Formula	Space group	Case	Method	Remark	Highest phonon wavenumber at q = 0 (without LO–TO splitting) [cm⁻¹]	experiment
WPt5	P-62m	at 6 GPa	r2SCAN meta-GGA	without LO-TO splitting	193	-
SrAsH	P2<sub>1</sub>/m	biaxially strained by -0.8% in the (010) plane	PET-OMAD-S (machine-learned potential)	without LO-TO splitting	1877	-
SnCs<sub>2</sub>Cl<sub>4</sub>Br<sub>2</sub>	I4/mmm	-	r2SCAN meta-GGA	without LO-TO splitting	289	-
BiZrLi	P4/nmm	-	HSEsol	without LO-TO splitting	302	-
AlNiCo<sub>2</sub>	P4/mmm	ε_[110] = -2%, uniaxial	r2SCAN meta-GGA	without LO-TO splitting	378	-
V<sub>3</sub>Ti<sub>2</sub>C<sub>4</sub>	C2/m	at 8 gigapascals	DFT (PBEsol)	without LO-TO splitting	774	-
MnGe2I6	C2/m	-	r²SCAN+rVV10	without LO-TO splitting	179	-
Hf<sub>3</sub>MgP<sub>4</sub>	Pm-3m	-	r2SCAN meta-GGA	without LO-TO splitting	337	-
CdPb3Se2STe	Cm	-	r2SCAN meta-GGA	without LO-TO splitting	265	-
rhombohedral Sb	R-3m	+0.5% biaxial strain in the (11-20) plane	r2SCAN meta-GGA	without LO-TO splitting	159	unstrained Sb (R-3m): highest zone-centre phonon 150.8 cm⁻¹ (single crystal, 290 K, femtosecond pump-probe reflectivity)
CaRhAlSi2	I-4m2	-	MACE-MPA-0 (machine-learned potential)	without LO-TO splitting	394	-
In<sub>2</sub>Zn<sub>2</sub>CdO<sub>6</sub>	R3m	under biaxial strain of +3% in the (11-20) plane, other dimensions fixed	SevenNet-0 (machine-learned potential)	without LO-TO splitting	571	-
InScPbCa	F-43m	-	optB88-vdW	without LO-TO splitting	168	-
Cd2Hg2ZnSe5	Cm	-1.5% biaxial strain in the (001) plane	Stillinger-Weber (force field)	without LO-TO splitting	309	-
Ga<sub>5</sub>In<sub>3</sub>As<sub>8</sub>	R3m	-	DFT (PBEsol)	without LO-TO splitting	264	-
cesium rubidium zinc antimonide CsRbZn2Sb2	P-3m1	-	PET-OMat-S (machine-learned potential)	without LO-TO splitting	183	-